Calculated properties

When chalcopyrite CuAlS2 (space group I-42d) is calculated with SevenNet-l3i5 (machine-learned potential), the mean atomic volume is 18.7 Å³ per atom. Measurements on it find a volume of 18.57 Å³/atom (diffraction).

When Ga3AlAs3Bi (space group Amm2) is calculated with PET-OMAD-S+D3(BJ) (machine-learned potential) (remark: without LO-TO splitting), the highest Γ-point phonon frequency is 331 cm^-1.

We ran AM05 on hexagonal Li₂MnV₃O₈ (space group P6₃mc) and found that its maximum local spin moment is 3.606 μ_B.

We ran PBE on Ge5SiN8 (space group R-3m) (+2.25% biaxial strain in the (11-20) plane) and found that its calculated band gap E_g is 1.51 eV.

We ran r2SCAN on tetragonal HfSnO₄ (space group P-4m2) and found that its mean atomic volume is 11.2 Å³ per atom.

We ran PBEsol on rhombohedral In₂PSb (space group R3m) (at 2 GPa) and found that its mean atomic volume is 29.4 Å³ per atom.

When orthorhombic PbGe₃Te₄ (space group Cmmm) is calculated with PBE, the mean atomic volume is 29.2 Å³ per atom.

We ran PBEsol on orthorhombic TiSi₃O₈ (space group Cmmm) (remark: without LO-TO splitting) and found that its highest Γ-point phonon frequency is 897 cm^-1.

We ran PBEsol on tetragonal Sn₅C₂Ge₃ (space group I-4m2) and found that its calculated band gap E_g is 0.00 eV.

When hexagonal K₃Cl₂Br (space group P-6m2) (on the lattice of Rb3Cl2Br) is calculated with GW (G0W0@LDA), the calculated band gap E_g is 6.69 eV.

We ran PBE on hexagonal SiGe (space group P-6m2) (-1% biaxial strain in the (10-10) plane) and found that its strain energy per atom is 2.520 meV atom⁻¹ and its mean in-plane stress σ_∥ (positive = tensile) is -1.854 GPa.

We ran PBE on monoclinic Ir₂CoAl₃ (space group C2/m) (+2.4% uniaxial strain along [010], other dimensions held) and found that its maximum local spin moment is 0.198 μ_B.

We ran PBE on paraelectric LiNbO₃ and found that its total-energy difference E − E_R3c is 28.96 meV atom⁻¹.

We ran PBE+rVV10L on cubic Mn (space group Fm-3m) (remark: doubtful) and found that its DOS near E_F (about ±0.2 eV) is 1.493 states/eV per atom, its mean Fermi velocity ⟨v_F⟩ is 4.021 10⁵ m/s, its modulus of rigidity (Hill average) is 128.6 GPa, its VRH Young's modulus is 336.4 GPa, its elastic stiffness constant C11 is 400.2 GPa and its elastic stiffness constant C12 is 237.1 GPa. In the lab, Mn (I-43m) shows a shear modulus of 77 GPa and a Young's modulus of 197.7 GPa (polycrystal, 298 K).

We ran WC on rocksalt LaS and found that its DOS near E_F (about ±0.2 eV) is 0.562 states/eV per atom, its mean Fermi velocity ⟨v_F⟩ is 7.029 10⁵ m/s, its modulus of rigidity (Hill average) is 43.43 GPa, its VRH Young's modulus is 112.2 GPa, its elastic stiffness constant C11 is 219.4 GPa and its elastic stiffness constant C12 is 25.29 GPa.

When monoclinic GaAl₃P₂As₂ (space group Pm) (+2% biaxial strain in the (001) plane, other dimensions held) is calculated with GFN1-xTB (tight binding), the strain energy per atom is 8.221 meV atom⁻¹ and the mean in-plane stress σ_∥ (positive = tensile) is 2.810 GPa.

We ran PET-OMAD-S (machine-learned potential) on Ag5CuSn2 (space group Pmm2) (-3% biaxial strain in the (100) plane) and found that its strain energy per atom is 12.76 meV atom⁻¹ and its mean in-plane stress σ_∥ (positive = tensile) is -4.222 GPa.

We ran PBE on TaNb3P4 (space group Pm) and found that its mean P-site bond distance (CN = 4) is 2.501 Å.

When tetragonal Tl₁₂NFBr₈ (space group P4/m) is calculated with PW91, the conduction-band effective mass is 0.37 m_0.

When monoclinic TiTa₂W₃ (space group P2/m) (-1.2% biaxial strain in the (100) plane) is calculated with LDA, the DOS near E_F (about ±0.2 eV) is 0.984 states/eV per atom.

We ran MACE-MPA-0 (machine-learned potential) on rhombohedral SnGeSi₆ (space group R3m) and found that its modulus of rigidity (Hill average) is 38.19 GPa, its VRH Young's modulus is 98.23 GPa, its elastic stiffness constant C11 is 131.3 GPa, its elastic stiffness constant C12 is 52.05 GPa, its elastic stiffness constant C13 is 45.72 GPa and its elastic stiffness constant C33 is 139.4 GPa.

When hexagonal CsBa₂AsCl₂ (space group P-6m2) (+2.25% uniaxial strain along [11-20]) is calculated with revTPSS, the calculated band gap E_g is 1.20 eV.

When PbSi2C3 (space group I-4m2) is calculated with LDA, the lowest zone-center optical phonon frequency (negative if imaginary) is 165.8 cm^-1.

We ran PET-OMat-S (machine-learned potential) on tetragonal Y₂MnFePb₂ (space group P-4m2) (remark: without LO-TO splitting) and found that its highest Γ-point phonon frequency is 192 cm^-1.

We ran PBEsol on cubic SrTiO₃ (space group Pm-3m) (-1.5% uniaxial strain along [001], other dimensions held) and found that its lowest zone-center optical phonon frequency (negative if imaginary) is -75.04 cm^-1 and its relative permittivity ε_r (electronic contribution, averaged over directions) is 6.331. When unstrained SrTiO3 (Pm-3m) is measured, the electronic permittivity is 6.1 (refractive index squared).

When monoclinic Sb₄Se₃Te₃ (space group C2) is calculated with GLLB-SC, the calculated band gap E_g is 0.41 eV. Experimentally, Sb2Se1.5Te1.5 (alloy) has an optical gap of 0.09 eV (optical properties).

We ran MACE-MPA-0 (machine-learned potential) on tetragonal YSi₂NbO₈ (space group I-4m2) and found that its modulus of rigidity (Hill average) is 74.17 GPa, its VRH Young's modulus is 196.0 GPa, its elastic stiffness constant C11 is 316.8 GPa, its elastic stiffness constant C12 is 61.42 GPa, its elastic stiffness constant C13 is 125.1 GPa and its elastic stiffness constant C33 is 435.3 GPa.

We ran PBE on beta-Y₂Si₂O₇ (space group C2/m) (+1% uniaxial strain along [010]) and found that its lattice parameter along the a axis is 6.906 Å, its b-axis length is 9.155 Å, its c-axis lattice parameter is 4.761 Å, its density is 3.906 g/cm³, its mean NN distance is 1.757 Å and its smallest first-neighbour distance of yttrium is 2.264 Å. In the lab, Y2Si2O7 (C2/m) shows a = 6.873, b = 8.97, c = 4.718 Å (298 K, on the paper's own axes). In the lab, unstrained Y2Si2O7 (keiviite, monoclinic, thortveitite group, C2/m) shows a density of 4.05 g/cm³.

We ran PET-OMat-S (machine-learned potential) on tetragonal GeSiO₄ (space group P-4m2) (at 5 GPa) and found that its mean atomic volume is 10.7 Å³ per atom.

When NiSi3P4 (space group I-42m) (-0.75% biaxial strain in the (110) plane) is calculated with PBEsol, the lattice parameter along the a axis is 5.157 Å, the c-axis lattice parameter is 10.28 Å, the density is 3.243 g/cm³, the mean NN distance is 2.182 Å, the smallest first-neighbour distance of phosphorus is 2.136 Å and the distance from P to its farthest first-shell neighbor is 2.276 Å. As measured, unstrained NiSi3P4 (tetragonal famatinite type, I-42m) has a = 5.155, c = 10.345 Å (300 K, powder XRD).

When a sheet of TiSe2 (-1% biaxial strain in its plane) is calculated with GFN1-xTB (tight binding), the DOS near E_F (about ±0.2 eV) is 0.547 states/eV per atom, the strain energy per atom is 1.015 meV atom⁻¹ and the mean normal membrane stress (tension positive) is -0.393 N/m.

When orthorhombic TaVNbCN₂ (space group Amm2) (-3% biaxial strain in the (010) plane) is calculated with r2SCAN, the DOS near E_F (about ±0.4 eV) is 0.315 states/eV per atom, the strain energy per atom is 38.49 meV atom⁻¹ and the mean in-plane stress σ_∥ (positive = tensile) is -19.10 GPa.